{"compound": "AlB2P2Sb", "space_group": "#156", "system": "on the lattice of GaB2P2Sb", "method": "BEEF-vdW", "calculated band-gap energy [eV]": 0.5}
{"compound": "TiSSe", "space_group": "#156", "method": "rSCAN", "calculated band-gap energy [eV]": 0.0}
{"compound": "Ba4N2HCl", "space_group": "#166", "method": "r2SCAN+D3(BJ)-ATM", "calculated band-gap energy [eV]": 1.3}
{"compound": "Br3F", "space_group": "#36", "system": "at 6 GPa", "method": "r2SCAN+D3(BJ)", "calculated band-gap energy [eV]": 1.2}
{"compound": "RuCu7", "space_group": "P4/mmm", "method": "HSE12", "calculated band-gap energy [eV]": 0.0}
{"compound": "Ti6Nb2MoNi3", "space_group": "Cmmm", "method": "r2SCAN", "calculated band-gap energy [eV]": 0.0}
{"compound": "KAgC2", "space_group": "#123", "method": "HSE06", "calculated band-gap energy [eV]": 3.4}
{"compound": "B3N2As", "space_group": "#155", "system": "on the lattice of B3N2P", "method": "SCAN0", "calculated band-gap energy [eV]": 2.9}
{"compound": "orthorhombic Cd2SnO4", "method": "SCAN+rVV10", "calculated band-gap energy [eV]": 1.0}
{"compound": "AuSn2", "space_group": "#58", "system": "+4.5% biaxial strain in the (010) plane", "method": "BEEF-vdW", "remark": "doubtful: it relaxed to a cell whose proportions differ from the given one's by over 8%", "calculated band-gap energy [eV]": 0.0, "measured": "unstrained AuSn2 (Pbca): band gap 0 eV (a metal, no gap)"}
{"compound": "Co2GaGe2", "space_group": "#164", "method": "vdW-DF-cx", "calculated band-gap energy [eV]": 0.0}
{"compound": "Hg7S2Te5", "space_group": "#160", "method": "HSE06", "calculated band-gap energy [eV]": 0.0}
{"compound": "TaWMo2C4", "space_group": "#10", "method": "HSE06", "calculated band-gap energy [eV]": 0.0}
{"compound": "B19 TiAu", "space_group": "#51", "system": "+1% biaxial strain in the (001) plane", "method": "HSE06", "calculated band-gap energy [eV]": 0.0}
{"compound": "Sc2NiAs", "space_group": "#38", "system": "-3% biaxial strain in the (001) plane", "method": "r2SCAN+rVV10", "calculated band-gap energy [eV]": 0.0}
{"compound": "Cu4SnSiS6", "space_group": "#8", "system": "-3.6% biaxial strain in the (001) plane, other dimensions held", "method": "HSE06", "calculated band-gap energy [eV]": 1.6, "measured": "unstrained Cu2Sn0.5Si0.5S3 (alloy, Cc): band gap 1.4 eV"}